First-principles data

Compound & Space group & Theory & Volume [Å³ per atom] & experimental value \\
\hline
Ag2O & Fm-3m & MACE-MPA-0 (machine-learned potential) & 15.9 & Ag2O (Pn-3m): volume = 17.50 Å³/atom (diffraction) \\